Simulation summary

Calculations on CoAg2Al2 in R3m with DFT (r2SCAN) yield a unit cell dimension a of 2.827 Å and a c lattice constant of 32.83 Å.
With r²SCAN+D3(BJ), we obtain for TaSn3S8 in P2/m a unit cell dimension a of 6.397 Å, a cell parameter along the b axis of 3.604 Å and a c lattice constant of 11.72 Å.
Calculations on RbLi2Br3 in Immm with hybrid DFT (HSE06) yield a unit cell dimension a of 4.429 Å, a cell parameter along the b axis of 5.636 Å, a c lattice constant of 13.43 Å, a density ρ of 3.359 g/cm^3, a ⟨dNN⟩ of 2.741 Å and a mean nearest-neighbour (NN) distance of bromine for a coordination number of 2 of 2.583 Å.
Calculations on Pt substituting for Pd (next to 2 Pd, 6 Ru and 4 Ta) in Ta2Ru3Pd3 in Pmmm (1 in 12) with DFT (r2SCAN) yield a unit cell dimension a of 3.890 Å, a cell parameter along the b axis of 4.000 Å, a c lattice constant of 7.598 Å, a doped-site bond distance d_avg, averaged over the 12 nearest neighbours of 2.757 Å and a relative change in volume per atom of 0.085 %.
With DFT-PBEsol, we obtain for a Lu dopant on a U site (Lu_U) in uranium dialuminide in Fd-3m (substitution level 1/8) a unit cell dimension a of 7.626 Å, a doped-site bond distance d_avg, averaged over the 16 nearest neighbours of 3.214 Å and a relative change in volume per atom of 0.451 %.
With DFT (r2SCAN), we obtain for a Sb dopant on a Se site (Sb_Se) in a sheet of Nb2WS4Se2 (substitution level 1/8) a unit cell dimension a of 5.767 Å, a cell parameter along the b axis of 10.02 Å, a vertical distance between the top and bottom atoms of 3.800 Å, a doped-site bond distance d_avg, averaged over the 3 nearest neighbours of 2.893 Å and a relative variation of the area per atom of -0.573 %.
Calculations on a Ta dopant on a Zr site (Ta_Zr) in Zr4NbGa3 in I4/mcm (dopant: Ta, 4.17%) with DFT (r2SCAN) yield a unit cell dimension a of 10.75 Å, a c lattice constant of 5.295 Å, a doped-site bond distance d_avg, averaged over the 15 nearest neighbours of 3.142 Å and a relative change in volume per atom of -0.610 %.
Calculations on an Ag dopant on a Ni site (Ag_Ni) (site 4 of 5) in CoPd2Ni5 in R3m (dopant: Ag, 20%) with DFT-PBEsol yield a unit cell dimension a of 2.616 Å, a c lattice constant of 50.22 Å, a doped-site bond distance d_avg, averaged over the 12 nearest neighbours of 2.698 Å and a relative change in volume per atom of 6.592 %.
Calculations on Zn substituting for Ti in AlB2-type TiB2 in P6/mmm (1 in 8) with DFT (r2SCAN) yield a unit cell dimension a of 3.020 Å, a c lattice constant of 3.265 Å, a doped-site bond distance d_avg, averaged over the 12 nearest neighbours of 2.409 Å and a relative change in volume per atom of 0.997 %.
With hybrid DFT (HSE06), we obtain for Cs2Rb2OAt2 in I4/mmm a unit cell dimension a of 5.784 Å, a c lattice constant of 19.28 Å, a density ρ of 4.492 g/cm^3, a ⟨dNN⟩ of 3.128 Å and a minimum nearest-neighbour distance of 2.749 Å.
With DFT-PBEsol, we obtain for Na2NiFeF7 weberite (remark: not the ground state) a unit cell dimension a of 7.200 Å, a cell parameter along the b axis of 10.25 Å and a c lattice constant of 7.451 Å. Experiment gives Na2NiFeF7 (Imma) a = 7.234 Å (on the paper's own axes).
With DFT (r2SCAN), we obtain for As substituting for Bi in Ba2BiTaO6 in R-3 (1 in 7) (remark: doubtful: the cells may differ in a second way, such as a distortion that only some of them made, so their differences needn't come from the stated change) a unit cell dimension a of 6.076 Å, a c lattice constant of 14.76 Å, a doped-site bond distance d_avg, averaged over the 6 nearest neighbours of 2.326 Å and a relative change in volume per atom of 0.068 %.
With DFT (r2SCAN), we obtain for Rh substituting for Co in delafossite PdCoO2 in R-3m (1 in 7) a unit cell dimension a of 2.856 Å, a c lattice constant of 17.80 Å, a doped-site bond distance d_avg, averaged over the 6 nearest neighbours of 1.996 Å and a relative change in volume per atom of 2.419 %.
With DFT-PBEsol, we obtain for ordered Ni3In0.5Al0.5 in P4/mmm a unit cell dimension a of 3.615 Å, a c lattice constant of 7.162 Å, a density ρ of 8.764 g/cm^3, a ⟨dNN⟩ of 2.491 Å and a mean nearest-neighbour (NN) distance of aluminum for a coordination number of 12 of 2.498 Å.
Calculations on Au substituting for Ti in L12 TiPd3 in Pm-3m (1 in 8) with DFT (r2SCAN) yield a unit cell dimension a of 3.903 Å, a doped-site bond distance d_avg, averaged over the 12 nearest neighbours of 2.816 Å and a relative change in volume per atom of 0.770 %.
Calculations on an In dopant on a Sn site (In_Sn) in TiSnS4 in Pnc2 (substitution level 1/4) with DFT (r2SCAN) yield a unit cell dimension a of 6.242 Å, a cell parameter along the b axis of 5.533 Å, a c lattice constant of 7.190 Å, a doped-site bond distance d_avg, averaged over the 6 nearest neighbours of 2.591 Å and a relative change in volume per atom of 0.077 %.
With DFT (r2SCAN), we obtain for a Ti dopant on a Mo site (Ti_Mo) in MgMo2Si2 in P4/mbm (substitution level 1/12) a unit cell dimension a of 6.628 Å, a c lattice constant of 3.315 Å, a doped-site bond distance d_avg, averaged over the 6 nearest neighbours of 2.568 Å and a relative change in volume per atom of 0.434 %.
Calculations on a H dopant on an O site (H_O) (site 3 of 4) in NbVO5 in Pnma (substitution level 1/20) with DFT (r2SCAN) yield a unit cell dimension a of 11.97 Å, a cell parameter along the b axis of 5.558 Å, a c lattice constant of 6.937 Å, an average distance from the dopant atom to the nearest neighboring atom of 1.676 Å and a relative change in volume per atom of -0.015 %.
With DFT (r2SCAN), we obtain for a Sb dopant on a Te site (Sb_Te) (next to 1 Ag and 3 Ga) in silver gallium telluride in R3m (substitution level 1/14) a unit cell dimension a of 4.433 Å, a c lattice constant of 21.87 Å, a doped-site bond distance d_avg, averaged over the 4 nearest neighbours of 2.703 Å and a relative change in volume per atom of -0.916 %.
With DFT (r2SCAN), we obtain for VIr2Zn in P4/mmm a unit cell dimension a of 2.826 Å, a c lattice constant of 6.851 Å, a density ρ of 15.20 g/cm^3, a ⟨dNN⟩ of 2.613 Å and a minimum nearest-neighbour distance of 2.594 Å.
Calculations on CsNaHgF6 in P312 with DFT-PBEsol yield a unit cell dimension a of 5.902 Å and a c lattice constant of 6.229 Å.
With DFT-PBEsol, we obtain for Ca5Mg in P-6m2 a unit cell dimension a of 3.799 Å and a c lattice constant of 18.18 Å.
Calculations on a S dopant on an O site (S_O) in Ca3SiO in Imma (substitution level 1/6) with DFT (r2SCAN) yield a unit cell dimension a of 6.747 Å, a cell parameter along the b axis of 9.581 Å, a c lattice constant of 6.790 Å, a doped-site bond distance d_avg, averaged over the 6 nearest neighbours of 2.596 Å and a relative change in volume per atom of 5.831 %.
Calculations on a Hf dopant on a Zr site (Hf_Zr) in Zr2Rh2Ag in P4/mbm (substitution level 1/12) with DFT (r2SCAN) yield a unit cell dimension a of 7.533 Å, a c lattice constant of 3.193 Å, a doped-site bond distance d_avg, averaged over the 6 nearest neighbours of 2.720 Å and a relative change in volume per atom of -0.157 %.
Calculations on WAlO4 in C2/m with hybrid DFT (HSE06) yield a unit cell dimension a of 9.097 Å, a cell parameter along the b axis of 5.707 Å and a c lattice constant of 4.552 Å. In experiments on WAlO4 (C2/m), a = 9.069, b = 5.705, c = 4.541 Å (X-ray diffraction, on the paper's own axes).
With DFT (r2SCAN), we obtain for tantalum digermanide in P3_212 a unit cell dimension a of 4.970 Å and a c lattice constant of 6.746 Å.
Calculations on Ti3NbFe2 in P4/mmm with DFT (r2SCAN) yield a unit cell dimension a of 2.952 Å, a c lattice constant of 9.860 Å, a density ρ of 6.731 g/cm^3, a ⟨dNN⟩ of 2.599 Å and a minimum nearest-neighbour distance of 2.534 Å.
Calculations on MgSc2Ge2 in P4/mbm with DFT (r2SCAN) yield a unit cell dimension a of 6.970 Å and a c lattice constant of 3.972 Å.
With DFT (r2SCAN), we obtain for In4GaAl3N8 in P3m1 a unit cell dimension a of 3.326 Å and a c lattice constant of 21.84 Å.
Calculations on Zr10MnSb5 in C2 with DFT (r2SCAN) yield a unit cell dimension a of 12.51 Å, a cell parameter along the b axis of 11.19 Å and a c lattice constant of 5.581 Å.
With DFT (r2SCAN), we obtain for an As dopant on a Sn site (As_Sn) in IrSn in P-3m1 (substitution level 1/18) a unit cell dimension a of 3.966 Å, a c lattice constant of 5.630 Å, a doped-site bond distance d_avg, averaged over the 6 nearest neighbours of 2.492 Å and a relative change in volume per atom of -1.224 %.
Calculations on an Au dopant on a Pd site (Au_Pd) in BaPdAgSn2 in Cmme (substitution level 1/6) with DFT-PBEsol yield a unit cell dimension a of 6.702 Å, a cell parameter along the b axis of 6.709 Å, a c lattice constant of 11.01 Å, a doped-site bond distance d_avg, averaged over the 5 nearest neighbours of 2.801 Å and a relative change in volume per atom of 0.619 %.